Calculated properties

Formula  Symmetry  System  experimental value  Functional  Remark  Result
InGaB₂P₂Sb₂  #156  (1,1) superlattice  -  PET-MAD-S 1.6 (machine-learned potential)  -  Voigt–Reuss–Hill shear modulus 49.39 GPa; polycrystalline Young's modulus (Hill) 123.5 GPa; C11 159.5 GPa; C12 49.49 GPa; C13 27.98 GPa; C33 213.5 GPa
ZrTaGe₂  #47  -  -  GGA-PBE  -  V/N 18.1 Å³/atom
In₂GaSe₄  -  two-dimensional crystal  -  rev-vdW-DF2  doubtful: it includes the strain energy of another functional's geometry  formation energy -0.41 eV per atom
CsLaZr2O6  Amm2  -  -  GGA-PBE  -  hole effective mass mh* harmonically averaged over directions 1.443 m_0
TiNbCuRuAl₄  #115  (2,2) superlattice  -  revPBE  -  V/N 15.5 Å³/atom
FePt₂Ni  #47  -  -  PET-OMat-S (machine-learned potential)  -  Voigt–Reuss–Hill shear modulus 114.2 GPa; polycrystalline Young's modulus (Hill) 286.1 GPa; Poisson's ratio from the Hill-averaged bulk and shear moduli 0.252; polycrystalline longitudinal elastic wave velocity vl 4.652 km s⁻¹; polycrystalline transverse sound velocity 2.679 km s⁻¹; Debye temperature (elastic) 375.1 K
ordered ZnSe₀.₅S₀.₅  #156  (2,2) superlattice  -  PBE0  -  calculated energy band gap 3.15 eV
ZrTiSiGe  #6  -  -  r²SCAN  -  mean density of states in a window of roughly ±0.4 eV centred on EF 0.351 states/eV per atom
Li₂Ag₄SnGe  #123  (1,1) superlattice  -  vdW-DF-C09  -  calculated energy band gap 0.00 eV
Li₄BaNaSi₂  #25  (1,1) superlattice  -  r²SCAN  doubtful: it includes the strain energy of another functional's geometry  formation energy -0.20 eV per atom
magnesium chloride (MgCl₂)  -  two-dimensional crystal, 2L, θ = 0°, Cl aligned over a deeper Cl atom  -  PBE+D4  -  calculated minimum direct band gap 5.952 eV
KLiTa2O6  R3  -  -  GGA-PBE  doubtful: the result may have an error that comes from the set-up or the analysis  CBM effective mass 0.72 m_0
LaGeSn  #119  -  -  GGA-PBE  -  mean density of states in a window of roughly ±0.4 eV centred on EF 0.487 states/eV per atom
TaTiCo4Al2  P4/mmm  1 + 1 superlattice  -  DFT-LDA  doubtful  maximum local spin moment 0.000 Bohr magnetons
Pt2SeTe  -  sheet, two layers, parallel, Se over Te  -  PBE+D3(BJ)  -  unit cell dimension a 3.882 Å; mean NN distance 2.531 Å; thickness t measured between outermost atomic centres 10.72 Å; interlayer separation d (center to center) 6.830 Å
ZrIn  #62  -  -  GGA-PBE  doubtful: it includes the strain energy of another functional's geometry  formation energy -0.16 eV per atom
Ru₂Co₂Zn₂SiGe  #115  (1,1) superlattice  -  DFT-LDA  -  mean density of states in a window of roughly ±0.4 eV centred on EF 0.457 states/eV per atom
BiSbSe₂Te  -  two-dimensional crystal  -  HSE  doubtful  VBM depth below vacuum 5.97 eV
BiSbSe₃  -  two-dimensional crystal, 2L, θ = 0°, Se aligned over a deeper Se atom  -  MS2  doubtful  VBM depth below vacuum 5.48 eV
tantalum nitride (TaN)  #109  -  TaN (P6/mmm): volume = 11.31 Å³/atom (diffraction)  GGA-PBEsol  -  V/N 10.6 Å³/atom
PtClBr  -  sheet, two layers, parallel, Br over Cl  -  DFT-LDA  -  mean density of states in a window of roughly ±0.2 eV centred on EF 1.931 states/eV per atom
CoCuAl₂  #123  -  -  GGA-PBE  -  unit cell dimension a 2.884 Å; lattice parameter c 6.008 Å; crystal density 5.861 g cm⁻³; mean NN distance 2.505 Å; average distance between Co and its 8 nearest neighbours 2.475 Å
Bi₂ScAlO₆  #160  (1,1) superlattice  -  DFT-LDA  -  CBM effective mass 0.38 m_0
CuNi₂Ge₂  #51  -  -  GGA-PBE  doubtful: the result may have an error that comes from the set-up or the analysis  average distance between Ni and its 10 nearest neighbours 2.510 Å